## Ag2BaMg5 (space group Immm)
DFT-r2SCAN results
width of the hyperbolic region: 0.00 eV
mean imaginary dielectric constant ε₂ due to interband transitions at wavelengths of 800 to 2500 nm: 40

## CuGa2Al6 (space group Immm)
DFT-r2SCAN results
average Cu Bader charge: -3.04 e
average Ga Bader charge: -2.36 e
average Al Bader charge: 1.29 e

## Cu2GeMnS2Te2 (space group C2)
DFT-r2SCAN results
magnitude of the Mn spin magnetic moment with spin-orbit coupling: 4.16 μ_B

## IrMg3Pd2 (space group Cmmm)
DFT-r2SCAN results
plasma frequency: 5.46 eV
v_F,rms: 8.79 ×10⁵ m/s
ρ_0 × λ: 15.5 ×10⁻¹⁶ Ω m²
smallest principal plasma frequency: 5.21 eV
ħω_p (max): 5.63 eV
resistivity–mean free path product along the best axis: 14.7 ×10⁻¹⁶ Ω m²

## F6PtSc (space group P-1)
DFT-r2SCAN results
G: 20.2 GPa
Young's modulus: 47.5 GPa
Poisson's ratio ν: 0.17
density: 5.31 g cm⁻³
bulk modulus under hydrostatic loading: 20.2 GPa
Ranganathan–Ostoja-Starzewski anisotropy index: 6.6

## ordered CaPdGa0.5Al0.5 (space group Ibam)
DFT-r2SCAN results
N(E_F): 0.53 per eV per atom

## H9ReSr (space group P6_3/mmc)
DFT-r2SCAN results
nearest-neighbour bond length d(Re–H): 1.65 angstrom
nearest-neighbour bond length d(Sr–H): 2.62 angstrom

## S2SeZr2 (space group C2/c)
DFT-HSE06 results
calculated energy band gap: 0.0 eV

## CuHfSc2 (space group P4/mmm)
DFT-r2SCAN results
nearest-neighbour bond length d(Sc–Cu): 2.81 angstrom
minimum Hf–Hf interatomic distance: 3.17 angstrom

## At6Cs2LiY (space group Fm-3m)
DFT-HSE06 results
calculated minimum direct band gap: 3.50 eV
calculated SOC-corrected band gap: 2.86 eV
calculated smallest direct gap including spin–orbit coupling (SOC): 2.86 eV

## LiNaO3Ru (space group C2/m)
r2SCAN shifted to the HSE06 gap results
refractive index extrapolated to infinite wavelength: 2.37
high-frequency dielectric constant: 5.64
refractive index at 589 nm: 3.11
birefringence in the long-wavelength limit: 0.634
birefringence (λ = 589 nm): 1.848
direct optical absorption onset E_onset at 1 μm⁻¹: 2.23 eV

## CsO18P6VZn (space group P1)
DFT-HSE06 results
max abs(m) in V atomic spheres: 1.57 μ_B

## Na2GdIO6 (space group P21/c)
DFT-r2SCAN results
magnitude of the Gd quadrupole coupling constant: 139 MHz
max. NQR freq. (Gd): 79.4 MHz
V_zz(I): -0.51 ×10²¹ V/m²
electric field gradient asymmetry η at the iodine nucleus: 0.84
magnitude of the I quadrupole coupling constant: 8.50 MHz
max. NQR freq. (I): 2.31 MHz

## Ni2RuTa (space group I4/mmm)
DFT-r2SCAN results
calculated energy band gap: 0.0 eV

## As2Pa (space group P4/nmm)
DFT-r2SCAN results
N(E_F): 0.61 per eV per atom

## Sc2Pt3CuSi4 (space group P-4m2)
DFT-r2SCAN results
K_0: 161 GPa

## BiO9Pa2Tl3 (space group P-3m1)
DFT-r2SCAN results
energy above the ground-state hull: 63 meV per atom
cohesive energy E_c: 5.38 eV per atom
density: 9.79 g cm⁻³
formation energy per atom including spin-orbit coupling: -2.205 eV per atom

## CaMoF6 (space group C2/m)
r2SCAN+U results
largest magnetic moment from the spin density integrated over an atomic sphere: 1.10 μ_B

## CrInTe2 (space group P-3m1)
r2SCAN+rVV10 results
average In Bader charge: 0.54 e
average Cr Bader charge: 0.98 e
average Te Bader charge: -0.76 e

## orthorhombic tungsten diphosphide
DFT-HSE06 results
calculated energy band gap: 0.0 eV
lab value: band gap 0 eV (a metal, no gap)

## B5K2O12SrV (space group P2_1)
DFT-r2SCAN results
energy separation ΔE to the next valence band: 0.00 eV

## Ru3Si2V3 (space group R3m)
DFT-r2SCAN results
plasma frequency: 1.98 eV
v_F,rms: 2.07 ×10⁵ m/s
ρ_0 × λ: 30.2 ×10⁻¹⁶ Ω m²
smallest principal plasma frequency: 1.92 eV
ħω_p (max): 2.01 eV
resistivity–mean free path product along the best axis: 29.3 ×10⁻¹⁶ Ω m²

## CuNi2O6Sb (space group R3)
DFT-HSE06 results
calculated energy band gap: 1.6 eV

## Sc5WRu6 (space group Cmmm)
DFT-r2SCAN results
remark: metallic, and in good metals electrons carry most of the heat
B/G: 2.05
speed of longitudinal sound waves: 5.74 km/s
sound velocity v_T (shear mode): 3.12 km/s
mean sound speed: 3.48 km/s
characteristic Debye temperature Θ: 411 K
κ_L,min: 1.1 W/(m·K)